crystal  space group  case  functional  remark  result  measured
gupeiite (triiron silicide)  -  -  optB86b-vdW  -  bulk modulus K 229 GPa  -
natrotantite (Na2Ta4O11)  -  r²SCAN-relaxed geometry  QSGW with the vertex  -  calculated E_g 6.31 eV  band gap = 4.1 eV (powder, UV-vis diffuse reflectance)
Ba2GdInSe5  Cmc21  on the r2SCAN+rVV10 structure  r2SCAN+rVV10 with independent particles and HSE06's gap, where absorption reaches 1 per μm  -  calculated opt. band gap 2.14 eV  band gap = 2.24 eV (diffuse reflectance)
C15 ScAl2  Fd-3m  -  r2SCAN+D3  -  lattice constant a 7.514 Å  a = 7.58 Å (powder XRD)
O'3-NaNiO2  C2/m  -  PBE0  in its own antiferromagnetic order  net magnetic moment μ 0.00 μ_B/atom  -
K3B6O10Cl  R3m  -  r2SCAN+rVV10  -  calculated E_g^dir 6.05 eV  -
Co3 V1  P63/mmc  -  B3LYP  -  mean atomic volume 12.7 Å³/atom  Co3 V1 (P6/mmm): volume = 11.21 Å³/atom (diffraction)
nantokite (copper(I) chloride)  -  -  DFT-PBEsol  -  shear modulus of a randomly oriented polycrystal 11.2 GPa; Young's modulus of a randomly oriented polycrystal 31.6 GPa; Poisson coefficient ν in the isotropic approximation 0.416; C11 71.1 GPa; C12 58.5 GPa; C13 58.5 GPa  shear modulus = 8.9 GPa, Young's modulus = 24.8 GPa, Poisson's ratio = 0.396 (zincblende, Hill average from single-crystal stiffnesses, ultrasonic pulse), C11 = 45.4 GPa (sphalerite), C12 = 36.3 GPa (cubic, single crystal, 298 K)
ilmenite-type magnesium titanate  -  -  B3LYP  -  C33 278 GPa; C44 77.3 GPa; C66 99.8 GPa  -
zirconium silicon sulfide  P4/nmm  -  vdW-DF2  -  bulk modulus K 103 GPa  bulk modulus = 141 GPa (tetragonal PbFCl-type, high-pressure synchrotron XRD)
La5Ge3  P63/mcm  -  vdW-DF3-opt2  -  heat of formation -0.71 eV/atom  -
Cu1 Dy1 Ge1  P63mc  -  LAK  -  lattice constant a 4.281 Å; unit-cell edge length c 7.340 Å  a = 4.231, c = 7.179 Å (polycrystal, 300 K, powder XRD)
chalcopyrite lithium indium telluride  -  -  optB88-vdW  -  mean atomic volume 33.8 Å³/atom  -
Sr2PbO4-type cadmium stannate  -  -  DFT (r2SCAN)  -  heat of formation -1.55 eV/atom  -
calcium carbide  I4/mmm  -  DFT (r2SCAN)  -  calculated E_g 1.68 eV  -
Cd1 Cs1 Dy1 Se3  Cmcm  -  DFT-PBE  -  mean atomic volume 32.8 Å³/atom  volume = 31.00 Å³/atom (153 K, diffraction)